Computed values

hybrid DFT (HSE06) predicts that N at the O position (N_O) (site 2 of 3) in V2BaO6 in C2/m, monoclinic (sublattice concentration 1/36) (remark: doubtful) has a calculated largest energy gap near the Fermi level of 2.655 eV.
DFT (r2SCAN) predicts that Mo2S3Se in Pmc2_1, orthorhombic has a calculated largest energy gap near the Fermi level of 0.948 eV and a calculated energy separation between the highest filled and lowest empty states of 0.948 eV. Experiment gives Mo2S3Se (alloy, P63/mmc) an optical gap of 1.79 eV (1 layer, photoluminescence).
optPBE-vdW gives Cl at the Te position (Cl_Te) (3-fold site) in a sheet of As2Te3 (x_Cl = 8.33%) (remark: doubtful: the moment doesn't fit the electron count, so bands are partly filled on this k-mesh) a calculated largest energy gap near the Fermi level of 0.508 eV and a calculated energy separation between the highest filled and lowest empty states of 0.000 eV.
HSE06+D3(BJ) gives As substituting for Ge in La2GeBr2 in P-3m1 (1 in 7) a calculated largest energy gap near the Fermi level of 0.612 eV and a calculated energy separation between the highest filled and lowest empty states of 0.000 eV.
r2SCANh gives neutral interstitial H (H_i) in Al2In3NP4 in Cm, monoclinic (30-atom supercell) a calculated largest energy gap near the Fermi level of 0.519 eV, a calculated energy separation between the highest filled and lowest empty states of 0.512 eV, a net spin magnetisation per cell of 0.999 Bohr magnetons and a largest local magnetic moment (spin contribution) of 0.216 Bohr magnetons.
DFT (r2SCAN) gives a neutral missing Cd atom (v_Cd) (site 4 of 6) in Cd2SeTe in Pm, monoclinic (24-atom supercell) a calculated largest energy gap near the Fermi level of 0.997 eV and a calculated energy separation between the highest filled and lowest empty states of 0.000 eV.
HISS predicts that an ultrathin sheet of TeSe2 has a calculated largest energy gap near the Fermi level of 2.384 eV and a calculated energy separation between the highest filled and lowest empty states of 2.384 eV.
hybrid DFT (HSE06) predicts that Te at the Se position (Te_Se) (site 2 of 5) in Sn2KSe4 in P1, triclinic (sublattice concentration 1/16) has a calculated largest energy gap near the Fermi level of 1.939 eV and a calculated energy separation between the highest filled and lowest empty states of 1.939 eV.